Compound	Space group	observed	Functional	Volume per atom [Å^3/atom]
AuCu	Pm-3m	AuCu (P4/mmm): volume 14.39 Å³/atom (diffraction)	MACE-MPA-0 (machine-learned potential)	15.1
SrCaBi2O6	R3	-	PBEsol+D3	15.6
La3Ni2Ge2	Immm	-	r²SCAN	23.7
Ba3Sc4O9	R-3m	-	MACE-MPA-0+D3(BJ) (machine-learned potential)	14.5
MoPt3Cu2	P4/mmm	-	PET-MAD-S 1.6 (machine-learned potential)	14.1
Ti4C2O	C2/m	-	r²SCAN	11.3
orthorhombic Cu2GeSe3	-	Cu2GeSe3 (Cc): volume 21.48 Å³/atom (293 K, diffraction)	r²SCAN	21.6
RbTl3La2In2O8	C2/m	-	HSE	17.5
GdNi4In	F-43m	-	r²SCAN	14.4
SnS2	R-3m	-	r2SCAN+rVV10	23.0
layered perovskite Sr2RuO4	I4/mmm	volume 13.60 Å³/atom (diffraction)	GGA-PBEsol	13.3
FeB-type TiSi	-	-	HSE	14.6
Pb4SnS5	I4/m	-	GGA-PBEsol	25.3
LuSc3C2F4	Cm	-	GGA-PBEsol	12.9
Sr4Li4Cu3AgO8	Pm	-	GGA-PBEsol	13.9
Li6Ce2Bi3As	Cm	-	GGA-PBEsol	21.6